{"compound": "Ta2NiPt", "space_group": "P4mm", "method": "r2SCAN meta-GGA", "interband ε2 (3 eV)": 21, "interband ε2 (5 eV)": 16}
{"compound": "wurtzite MgTe", "method": "r²SCAN+rVV10", "bulk over shear modulus": 3.03, "longitudinal sound speed [km/s]": 3.83, "transverse sound speed [km/s]": 1.84, "mean sound speed [km/s]": 2.06, "Debye temperature [K]": 191, "minimum lattice thermal conductivity [W/(m K)]": 0.40}
{"compound": "Sc2CS", "space_group": "R-3m", "method": "r2SCAN meta-GGA", "interband ε2 (3 eV)": 7.9, "interband ε2 (5 eV)": 7.9}
{"compound": "Sr2(HF)2(HF2)2(PF6)F", "space_group": "P4122", "method": "r2SCAN meta-GGA", "volume [Å³/atom]": 12.2, "experiment": "volume = 12.18 Å³/atom (diffraction)"}